compound  space group  system  method  remark  result  experiment
cubic platinum  Fm-3m, cubic  at 20 gigapascals  SevenNet-0 (machine-learned potential)  -  V/N 14.7 Å^3/atom  Pt (Fm-3m) at ambient pressure: volume = 15.09 Å³/atom (diffraction)
wurtzite GaN  P63mc  -3% biaxial strain in the (0001) plane, other dimensions held  SevenNet-0 (machine-learned potential)  -  ΔE vs. the undeformed cell 31.60 meV per atom; average in-plane stress (tensile positive) -15.30 GPa  -
trigonal NiRuAl  P3m1, trigonal  -  DFT (PBEsol)  -  Debye temperature from elastic constants 485.7 K  -
SiGe  P-6m2  -  DFT (r2SCAN)  -  calculated band-gap energy 0.55 eV  Si0.5Ge0.5 (alloy, amorphous): optical gap = 1.45 eV (film, hydrogenated a-Si,Ge:H, about 50 at.% Ge, glow discharge, Tauc plot)
face-centered cubic strontium  -  -  DFT (PBEsol)  -  Hill shear modulus 6.45 GPa; VRH Young's modulus 16.54 GPa; single-crystal elastic constant C11 15.72 GPa; single-crystal elastic constant C12 11.02 GPa; single-crystal elastic constant C44 12.33 GPa; Poisson's ratio (Hill) 0.281  shear modulus = 6.03 GPa (α (A1), 298 K), Young's modulus = 16 GPa (fcc), C11 = 14.7 GPa (single crystal, 298 K), C12 = 9.9 GPa (single crystal, 298 K), C44 = 9.9 GPa (from measured phonon spectra), Poisson's ratio = 0.284
tetragonal cadmium diarsenide  I4$_1$22, tetragonal  (001) plane strained biaxially by -2.4%  RPBE  -  ΔE vs. the undeformed cell 6.265 meV per atom; average in-plane stress (tensile positive) -1.204 GPa  -
cubic ordered RbBr$_{0.75}$Cl$_{0.25}$  Pm-3m, cubic  -  PET-OMAD-S (machine-learned potential)  -  bulk elastic modulus 15 GPa  -
rutile-type ruthenium(IV) oxide  -  ε_[110] = +2.25%, uniaxial  DFT (r2SCAN)  -  V/N 10.5 Å^3/atom  unstrained RuO2 (P42/mnm): volume = 10.45 Å³/atom (diffraction)
trigonal WGeC$_2$  P3m1, trigonal  -  PET-OMAD-S (machine-learned potential)  -  bulk elastic modulus 201 GPa  -
3R-copper indium oxide  -  -  DFT (PBEsol)  -  Hill shear modulus 37.27 GPa; VRH Young's modulus 102.4 GPa; single-crystal elastic constant C11 178.7 GPa; single-crystal elastic constant C12 77.71 GPa; single-crystal elastic constant C13 109.9 GPa  -
tetragonal ZrCu  P4/nmm, tetragonal  -  MACE-MPA-0 (machine-learned potential)  -  V/N 17.6 Å^3/atom  -
SrMg2N2  P-3m1  on the lattice of CaMg2N2  DFT (PBEsol)  -  directionally averaged hole effective mass (harmonic mean) 0.469 m₀  -
tetragonal ordered Al$_{0.75}$In$_{0.25}$  I4/mmm, tetragonal  -  DFT (PBE)  doubtful: it includes the strain energy of another functional's geometry  mixing enthalpy (reference states: In and Al, both in space group I4/mmm) 162.0 meV per atom  -
hexagonal KZnSb  P-6m2, hexagonal  (0001) plane strained biaxially by +3%  DFT (PBEsol)  -  lowest zone-center optical phonon frequency (negative if imaginary) 78.40 cm-1  -
rhombohedral ordered Cd$_{0.5}$Zn$_{0.5}$O  R3m, rhombohedral  -  DFT (PBEsol)  -  Hill shear modulus 24.04 GPa; VRH Young's modulus 67.52 GPa; single-crystal elastic constant C11 151.0 GPa; single-crystal elastic constant C12 89.90 GPa; single-crystal elastic constant C13 94.62 GPa; single-crystal elastic constant C33 212.4 GPa  -
trigonal AlBNP  P3m1, trigonal  ε_[1-100] = -0.5%, uniaxial  DFT (PBEsol)  -  polycrystalline longitudinal sound velocity 10.41 km/s; S-wave velocity of the polycrystalline material 6.179 km/s; Debye temperature from elastic constants 905.3 K  -
orthorhombic RePt  Pmma, orthorhombic  -  PET-OMAD-S (machine-learned potential)  without LO-TO splitting  highest phonon wavenumber at q = 0 (without LO–TO splitting) 181 cm-1  -
tetragonal CaMo$_2$As$_2$  I4/mmm, tetragonal  -  DFT (LDA)  -  electronic DOS in a window of about ±0.2 eV centered on the Fermi energy 0.696 states/eV per atom  -
BeZn2S2Se  P3m1  +3% biaxial strain in the (0001) plane  PBEsol+U  -  V/N 19.5 Å^3/atom  -
α-nickel monosulfide  -  -  DFT (PBE)  -  electronic DOS in a window of about ±0.2 eV centered on the Fermi energy 0.674 states/eV per atom; Hill shear modulus 22.97 GPa; VRH Young's modulus 65.28 GPa; single-crystal elastic constant C11 177.7 GPa; single-crystal elastic constant C12 128.0 GPa; single-crystal elastic constant C13 103.4 GPa  -
bcc niobium metal  -  -  rSCAN  doubtful  electronic DOS in a window of about ±0.4 eV centered on the Fermi energy 1.311 states/eV per atom  -
trigonal lanthanum oxyselenide  P-3m1, trigonal  ε_[0001] = +1.5%, uniaxial  DFT (PBEsol)  -  unit-cell parameter a 4.029 angstrom; lattice parameter c 7.200 angstrom; crystal density 6.380 g cm⁻³; nearest-neighbor distance averaged over all atoms 2.552 angstrom; min. O–1NN distance 2.411 angstrom; longest O–X distance (X = first-shell neighbor) 2.414 angstrom  unstrained La2O2Se (hexagonal La2O3 type, P-3m1): a = 4.07, c = 7.124 Å
rock-salt zirconium mononitride  -  (001) plane strained biaxially by +2.4%  DFT (r2SCAN)  -  bulk resistivity at room temperature 18.3 micro-ohm cm  unstrained ZrN (Fm-3m): resistivity = 14 μΩ cm (298 K)
β-tin  I4$_1$/amd, tetragonal  (001) plane strained biaxially by +2.4%  GFN1-xTB (tight binding)  -  V/N 23.3 Å^3/atom  unstrained Sn (I41/amd): volume = 27.05 Å³/atom (diffraction)
rock-salt LuS  Fm-3m  +0.75% biaxial strain in the (001) plane  WC  -  V/N 19.1 Å^3/atom  unstrained LuS (Fm-3m): volume = 18.82 Å³/atom (diffraction)
tetragonal ordered Mg$_{0.5}$Zn$_{0.5}$Te  P-4m2, tetragonal  (001) plane strained biaxially by -0.5%  PBE+D3  -  directionally averaged hole effective mass (harmonic mean) 0.270 m₀; ΔE vs. the undeformed cell 0.230 meV per atom; average in-plane stress (tensile positive) -0.240 GPa  -
tetragonal MoSiAs  P4/nmm, tetragonal  -  PET-MAD-S 1.6 (machine-learned potential)  -  single-crystal elastic constant C44 126.4 GPa; Poisson's ratio (Hill) 0.233; polycrystalline longitudinal sound velocity 6.416 km/s; S-wave velocity of the polycrystalline material 3.785 km/s; Debye temperature from elastic constants 505.1 K  -
hcp magnesium metal  P6$_3$/mmc, hexagonal  -  DFT (PBE)  -  V/N 22.8 Å^3/atom  volume = 23.24 Å³/atom (diffraction)
trigonal Hf$_3$MoAl$_2$N$_2$  P3m1, trigonal  -  MACE-MPA-0 (machine-learned potential)  -  single-crystal elastic constant C44 89.53 GPa; Poisson's ratio (Hill) 0.279; polycrystalline longitudinal sound velocity 5.113 km/s; S-wave velocity of the polycrystalline material 2.829 km/s; Debye temperature from elastic constants 380.8 K  -
wurtzite zinc(II) oxide  P6$_3$mc, hexagonal  (0001) plane strained biaxially by +3.6%  Tersoff (force field)  -  V/N 12.2 Å^3/atom  unstrained ZnO (P63mc): volume = 11.80 Å³/atom (diffraction)
zinc-blende GaSb  F-43m  -  DFT (LDA)  -  V/N 27.8 Å^3/atom  -
Y2Si  R-3m  -  DFT (LDA)  -  V/N 27.5 Å^3/atom  -